Computed values

Calculations on RbAgH2I4 (space group I222) with DFT-LDA yield a calculated minimum direct band gap of 2.828 eV.

With MACE-MPA-0 (machine-learned potential), we obtain for CaBO3 (space group P1) an arithmetic mean of the Voigt and Reuss shear moduli of 31.11 GPa, a Hill-averaged Young's modulus of 79.44 GPa, an isotropic Poisson ratio (VRH) of 0.277, a longitudinal sound speed in the polycrystalline material of 6.195 km/s, a polycrystalline shear wave velocity of 3.441 km/s and a θ_D from elastic constants of 491.6 K.

Calculations on ordered Mg₀.₇₅Zn₀.₂₅O (space group P4/mmm) with LAK yield a ΔE_f of -2.68 eV per atom.

Calculations on Ca₃PbS₄ (space group P4/mmm) (at 8 GPa) with r2SCAN meta-GGA yield a unit-cell parameter a of 3.945 Å, a unit-cell edge length c of 11.15 Å, a D_calc of 4.359 g cm⁻³, an average nearest-neighbor distance of 2.754 Å, a shortest Pb nearest-neighbour distance of 2.789 Å and a d_max from Pb to its first coordination shell of 2.858 Å.

With r2SCAN meta-GGA, we obtain for AgIn2BiS2 (space group I-4m2) a ΔE_f of -0.31 eV per atom.

Calculations on α-cristobalite SiO2 (space group P41212) with DD-RSH-CAM yield a calculated minimum direct band gap of 10.84 eV. Measurements on SiO2 (P42/mnm) find an optical gap of 8.75 eV (single crystal, 290 K, optical absorption threshold).

Calculations on B₅N₃PAs (space group Imm2) (+4.5% biaxial strain parallel to (100)) with DFT-LDA yield a calculated E_gap of 0.00 eV.

With r²SCAN+rVV10, we obtain for NiIr₃Co₄ (space group C222) a V/N of 12.2 Å³ per atom.

Calculations on GeAs (space group I4mm) with GAM yield a V/N of 22.5 Å³ per atom.

Calculations on Mn₄Al₃Si (space group P4/mmm) with PBEsol+SOC yield a net magnetic moment μ of 0.76 μB/atom.

With HSEsol, we obtain for Zr₃Al (space group Pmmn) (at the lattice parameters of Zr₃Sn) a density of states N(E) averaged over approximately E_F ± 0.2 eV of 0.590 states/eV per atom.

With HSE06 hybrid DFT, we obtain for WPd₄ (space group I4/mmm) a calculated E_gap of 0.00 eV.

Calculations on ZnO (space group P4₂/mmc) with CHGNet 0.3.0 (machine-learned potential) yield a lowest Γ-point phonon frequency excluding acoustic modes (imaginary reported as negative) of 116.1 cm⁻¹.

With HSE06 hybrid DFT, we obtain for V₆IrAu (space group Pm3̄) a calculated E_gap of 0.00 eV.

Calculations on NaAlSbH (space group P6₃mc) with DFT (PBEsol) yield a m_e* of 0.27 mₑ.

Calculations on ScY₂AlN₄ (space group I4̄) with DFT (PBEsol) yield a hole effective mass (harmonic mean over directions) of 1.405 mₑ, an arithmetic mean of the Voigt and Reuss shear moduli of 36.32 GPa, a Hill-averaged Young's modulus of 100.3 GPa, an elastic stiffness constant C11 of 174.1 GPa and an elastic stiffness constant C12 of 126.6 GPa.

Calculations on L12 Mn₃Ge (space group Pm3̄m) (+1% biaxial strain parallel to (001)) with r2SCAN meta-GGA yield a V/N of 13.7 Å³ per atom.

With r2SCAN meta-GGA, we obtain for Rb₂MgGeTe₄ (space group I4̄2m) (+1.6% biaxial strain parallel to (100)) an elastic strain energy of 2.369 meV per atom and a half-trace of the in-plane stress tensor (compression negative) of 0.647 GPa.

Calculations on Sc₃AlGeO₈ (space group Cm) with optPBE-vdW (remark: doubtful) yield a hole effective mass (harmonic mean over directions) of 2.077 mₑ.

Calculations on MgSc₂SeS₂Te (space group P1) with r2SCAN meta-GGA (remark: without LO-TO splitting) yield a highest optical phonon frequency at Γ of 339 cm⁻¹.

Calculations on In₂Al₂AsSb₃ (space group R3m) (at the lattice parameters of In₂Al₂PSb₃) with DFT (PBEsol) yield a lowest Γ-point phonon frequency excluding acoustic modes (imaginary reported as negative) of 26.26 cm⁻¹.

With DFT (PBEsol), we obtain for BeZnSi₂P₄ (space group I4̄) a compression modulus of 95 GPa.

With HSE06 hybrid DFT, we obtain for Mg₃BN₃ (space group P4/mmm) (uniaxial strain ∥ [001]: -1.2%) a calculated E_gap of 1.06 eV.

With GFN1-xTB (tight binding), we obtain for ordered Sn₀.₂Si₀.₈ (space group Imma) a V/N of 23.8 Å³ per atom.